Simulation summary

Calculations on TiVO4 (Cm) ((010) biaxial strain, ε = +2.4%) with MACE-MPA-0 (machine-learned potential) yield an E_strain of 9.740 meV per atom and a mean in-plane normal stress in the tension-positive convention of 5.146 GPa. With BLYP, we obtain for MgZnO2 (R-3m) ((0001) biaxial strain, ε = -1.5%) an E_strain of 4.819 meV per atom and a mean in-plane normal stress in the tension-positive convention of -5.561 GPa. With MACE-MPA-0 (machine-learned potential), we obtain for Pb2HfTiO6 (I4mm) (remark: without LO-TO splitting) a highest optical phonon frequency at Γ of 769 cm^-1. With revPBE, we obtain for Na2YAuF6 (Fm-3m) an average volume per atom of 19.8 Å³/atom. Calculations on MgZnSSe (Pmm2) (under uniaxial strain of -1% in the [001] direction) with DFT-PBE yield a static relative permittivity of 8.5. Calculations on B2 cobalt aluminide ((110) biaxial strain, ε = +0.5%) with DFT (r2SCAN) (remark: without LO-TO splitting) yield a highest optical phonon frequency at Γ of 349 cm^-1. With DFT-PBEsol, we obtain for AlBN2 (P3m1) ((0001) biaxial strain, ε = +1.5%) an E_strain of 5.991 meV per atom and a mean in-plane normal stress in the tension-positive convention of 7.804 GPa. Calculations on Hg8S7Se (P3m1) with PET-OMat-S (machine-learned potential) yield an average volume per atom of 27.5 Å³/atom. With DFT-PBE, we obtain for Ti2SiGeN4O2 (P1) a hole effective mass (harmonic mean over directions) of 1.814 m₀. With GFN1-xTB (tight binding), we obtain for LiMo3S6 (P-3m1) (at p = 3 GPa) an average DOS within approximately ±0.2 eV of the Fermi level of 0.628 states/eV per atom. Calculations on GdVO4 (I41/amd) (-2% biaxial strain in the (110) plane) with DFT-PBE yield a calculated Eg of 2.92 eV. Calculations on InGaAl2O6 (Cm) with PBEsol+D3(BJ) yield an average electron effective mass of 0.29 m₀. Calculations on Cu4OS (P-43m) (under uniaxial strain of -2% in the [111] direction) with PET-OMAD-S+D3(BJ) (machine-learned potential) yield an E_strain of -0.691 meV per atom and a uniaxial stress σ (positive in tension) of 0.686 GPa. With MACE-MPA-0 (machine-learned potential), we obtain for LuAlHfO5 (Amm2) (at p = 4 GPa) an average volume per atom of 12.9 Å³/atom. Calculations on CuAsF4 (Cmmm) (at p = 3 GPa) with DFT-PBEsol (remark: doubtful) yield an average DOS within approximately ±0.2 eV of the Fermi level of 0.453 states/eV per atom. With DFT-PBE, we obtain for InGaAlN3 (P3m1) a calculated Eg of 0.56 eV. Calculations on BaPbSn2O6 (P4/mmm) with DFT-PBEsol yield a K0 of 157 GPa. With MACE-MPA-0 (machine-learned potential), we obtain for MnCoNi6 (P4/mmm) a lowest optical phonon frequency at Γ (imaginary shown as negative) of 143.4 cm^-1. Calculations on KZn2Al2 (I4/mmm) with PBE+D3(BJ) yield an average volume per atom of 21.4 Å³/atom. Calculations on V2FeO3F3 (P21) with PBE+U yield a unit-cell parameter a of 4.730 Å, a unit-cell edge length b of 4.738 Å, a length of lattice vector c of 9.364 Å and a cell angle beta (conventional cell) of 90.20 °. With PET-MAD-S 1.6 (machine-learned potential), we obtain for YGa2 (P6/mmm) an average volume per atom of 20.7 Å³/atom. As measured, it has a volume of 21.05 Å³/atom (diffraction). Calculations on Cd2Mg6S7Se (Cm) with DFT-PBEsol yield a mean Mg-site bond distance (CN = 4) of 2.471 Å. With DFT-PBE, we obtain for RuCo2NiSi8 (R3m) (under uniaxial strain of -3% in the [0001] direction) a unit-cell parameter a of 3.847 Å, a length of lattice vector c of 37.51 Å, a theoretical density of 5.205 g/cc, an avg. NN distance rNN of 2.304 Å, a minimum first-shell coordination distance d_min of Co of 2.243 Å and a longest Co–neighbour distance in the first coordination sphere of 2.348 Å. Calculations on HgGaTe2 (R-3m) with RPBE (remark: doubtful: it includes the strain energy of another functional's geometry) yield a formation energy from the elements of -0.17 eV per atom. Calculations on WMo (Cmmm) (-4.5% biaxial strain in the (001) plane) with PET-OMat-S (machine-learned potential) yield an E_strain of 109.7 meV per atom and a mean in-plane normal stress in the tension-positive convention of -26.94 GPa. With SevenNet-l3i5+D3(BJ) (machine-learned potential), we obtain for Al2PSb (R3m) (at p = 4 GPa) (remark: without LO-TO splitting) a highest optical phonon frequency at Γ of 435 cm^-1. With PBE+D3(BJ), we obtain for NaAlOSe (Pmm2) (on the lattice of AgAlOSe) (remark: doubtful) an average DOS within approximately ±0.2 eV of the Fermi level of 0.196 states/eV per atom. With DFT-PBE, we obtain for SiSn (Pmma) (under uniaxial strain of -1% in the [010] direction) an average volume per atom of 27.5 Å³/atom. Calculations on ScAu2 (Fd-3m) with DFT-PBEsol yield a theoretical density of 12.85 g/cc, an avg. NN distance rNN of 2.873 Å, a unit-cell parameter a of 7.684 Å and a mean Au-site bond distance (CN = 6) of 2.717 Å. With DFT (r2SCAN), we obtain for SrAl2TiO6 (R32) (at p = 7.5 GPa) a calculated Eg of 2.18 eV. Calculations on a sheet of BiSb3Se2Te4 (-0.5% uniaxial strain along a shortest lattice vector) with HSE06@PBE yield a calculated Eg of 1.03 eV. With rSCAN, we obtain for LiBaBi (P-6m2) a calculated smallest valence-to-conduction band gap at the same k-point of 0.706 eV.